DFT results

| formula | space group | case | theory | remark | result | measured |
|---|---|---|---|---|---|---|
| TaScBa2O6 | Pmm2 | -1% biaxial strain in the (010) plane | GGA-PBEsol | - | longest distance from O to its first shell of neighbours 2.207 Å; strain normal to the (010) plane 0.625 % | - |
| Zr2HfN3 | P-3m1 | -3% biaxial strain in the (0001) plane | WC | - | density of states within about 0.2 eV of the Fermi level 0.291 states/eV per atom | - |
| wurtzite AlSb | P63mc | - | LDA | - | shear modulus (Hill average) 31.45 GPa; Young's modulus (Hill average) 79.58 GPa; energy relative to the I-4m2 structure -236.0 meV/atom | AlSb (zincblende, F-43m): shear modulus = 31.1 GPa (isotropic polycrystal average), Young's modulus = 79.4 GPa (isotropic polycrystal average) |
| CsCl-type AlRu | - | +1.6% uniaxial strain along [001], other dimensions held | GGA-PBEsol | - | density of states within about 0.2 eV of the Fermi level 0.794 states/eV per atom; mean Fermi velocity 5.551 10⁵ m/s; energy relative to the unstrained cell 3.381 meV/atom; uniaxial stress, positive in tension 5.227 GPa | - |
| Sn2Li2O5 | Ccc2 | +1.5% uniaxial strain along [010] | HSE06@PBE | - | calculated smallest direct gap 3.543 eV | - |
| Ti2SrBaO6 | Fm-3m | -0.75% uniaxial strain along [111] | GGA-PBEsol | - | energy relative to the unstrained cell 0.666 meV/atom; uniaxial stress, positive in tension -2.245 GPa | - |
| GaTaO4 | Cmc21 | -1% biaxial strain in the (010) plane | GGA-PBE | - | mean electron mass 0.68 m_e | - |
| MoZrN2 | P3m1 | - | r²SCAN | - | lattice constant a 2.986 Å; lattice constant c 17.33 Å; density 8.013 g/cm³; mean distance to the nearest neighbour 2.231 Å | - |
| IrRh4Fe5 | P4/m | - | GGA-PBE | - | volume 13.6 Å³/atom | - |
| Zr3Hf5N8 | Cm | -3% uniaxial strain along [010], other dimensions held | GGA-PBEsol | - | density of states within about 0.4 eV of the Fermi level 0.290 states/eV per atom; uniaxial stress, positive in tension -16.19 GPa | - |
| WS2 | P6_3/mmc | +3% uniaxial strain along [11-20] | PBE0 | - | calculated band gap 2.12 eV | unstrained WS2 (2H, P63/mmc): band gap = 1.35 eV (bulk) |
| Sb4N3F3 | C2/m | - | SevenNet-0 (machine-learned potential) | without LO-TO splitting | top optical phonon 549 cm-1 | - |
| AgCuCl2 | P3m1 | - | GGA-PBE | - | lowest optical phonon at the zone centre (negative if imaginary) 23.16 cm⁻¹ | - |
| GeSiO4 | Cc | -2.4% biaxial strain in the (001) plane | GGA-PBE | - | mean electron mass 0.55 m_e | - |
| Al3P2As | P-3m1 | +1% biaxial strain in the (0001) plane | GFN1-xTB (tight binding) | - | volume 17.2 Å³/atom | - |
| Ir2LiNaO4 | P2/m | - | WC | - | calculated band gap 1.26 eV | - |
| Al3Cu | P4/mmm | - | GGA-PBEsol | - | elastic Debye temperature 503.6 K | - |
| ZrAgZnC2 | I-4m2 | at 1.5 GPa | GGA-PBE | - | lattice constant a 4.037 Å; lattice constant c 11.56 Å; density 5.084 g/cm³; mean distance to the nearest neighbour 2.117 Å; shortest distance from Zn to its first shell of neighbours 2.176 Å; longest distance from Zn to its first shell of neighbours 2.176 Å | - |
| PtK2C2 | P-3m1 | +3% uniaxial strain along [11-20] | r²SCAN | - | lattice constant a 5.116 Å; lattice constant c 5.195 Å; density 4.104 g/cm³; mean distance to the nearest neighbour 2.091 Å; shortest distance from K to its first shell of neighbours 2.979 Å; longest distance from K to its first shell of neighbours 3.059 Å | unstrained PtK2C2 (P-3m1): a = 5.123 Å (298 K, neutron powder diffraction) |
| BiTeI | - | sheet | WC+SOC | - | hole mass (harmonic mean over directions) 0.712 m_e | - |
| AlIn2As3 | P-3m1 | - | GGA-PBEsol | - | volume 21.1 Å³/atom | - |
| hcp Au | - | +5.4% shear strain between [1-100] and [0001] | r²SCAN | without LO-TO splitting | top optical phonon 137 cm-1 | - |
| GaInSb2 | P3m1 | - | LDA | - | volume 30.7 Å³/atom | - |
| W2SSeTe2 | P3m1 | - | HSE06@PBE | - | calculated band gap 0.90 eV | - |